Task: estimate the r2SCAN meta-GGA result for MnP-type PdSi (Pnma) (-2% biaxial strain in the (001) plane).
Answer: atomic volume 14.5 Å^3/atom
Experiment gives unstrained PdSi (Pnma) a volume of 14.51 Å³/atom (diffraction).

Q: What does HSE06 hybrid DFT give for cubic Ir7Ga (Fm-3m)?
A: The atomic volume is 14.0 Å^3/atom.

Task: estimate the r2SCAN meta-GGA result for Y2ZnCo3 (R-3m) (remark: doubtful: it relaxed to a cell whose proportions differ from the given one's by over 8%).
Answer: magnetic moment per atom 0.63 Bohr magnetons per atom

Task: estimate the DFT (PBEsol) result for tetragonal FeCoNi2 (P4/mmm).
Answer: atomic volume 10.6 Å^3/atom

Q: What does PET-OMAD-S (machine-learned potential) give for rhombohedral Mg2Cd2ZnTe5 (R3m)?
A: The c44 is 10.79 GPa, the Poisson's ratio νH in the Hill approximation is 0.350, the polycrystalline P-wave velocity is 3.368 km s⁻¹, the S-wave velocity of the polycrystalline material is 1.619 km s⁻¹ and the Debye temperature from elastic constants is 169.7 K.

Q: What does r2SCAN meta-GGA give for alpha-tellurium dioxide (P41212) (under uniaxial strain of +2.4% in the [100] direction, other dimensions fixed)?
A: The lowest optical phonon frequency at Γ (imaginary shown as negative) is 57.39 cm^-1, the average electronic part of the relative permittivity is 4.923 and the directionally averaged long-wavelength refractive index is 2.219.
In the lab, unstrained TeO2 (P41212) shows a refractive index of 2.26 (at 633 nm). In the lab, unstrained TeO2 (alpha, tetragonal paratellurite, P41212) shows an electronic permittivity of 5.38 (single crystal, along c, 300 K, FT-IR reflectance).

Task: estimate the HLE17 result for HfRuIrAl (F-43m).
Answer: computed energy gap 0.00 eV

Q: What does r2SCAN+D3(BJ) give for monoclinic RhScBr6 (C2)?
A: The computed energy gap is 1.79 eV.

Task: estimate the HSE06 hybrid DFT result for monoclinic BeZnCdTe3 (Cc).
Answer: atomic volume 28.3 Å^3/atom

Task: estimate the r2SCAN meta-GGA result for copper (+2% [001] uniaxial strain).
Answer: ρab (phonon-limited, 300 K) 1.709 micro-ohm cm, 300 K lattice-scattering resistivity along c 1.695 micro-ohm cm, electron-phonon coupling parameter 0.128 and electron mean free path (EMFP) at room temperature 40.14 nm
Measurements on unstrained Cu (Fm-3m) find a resistivity of 1.67 μΩ cm (293 K, bulk) and an electron–phonon coupling constant of 0.08 (femtosecond pump-probe reflectivity). Measurements on unstrained Cu (fcc, Fm-3m) find a resistivity of 1.7 μΩ cm (298 K).

Task: estimate the WC result for cubic MgScCu4 (F-43m) (-1% [111] uniaxial strain).
Answer: computed energy gap 0.00 eV

Q: What does r2SCAN+D3(BJ) give for tetragonal Cu2ZnSiO4 (I-4) (remark: doubtful: it includes the strain energy of another functional's geometry)?
A: The heat of formation is -1.63 eV per atom.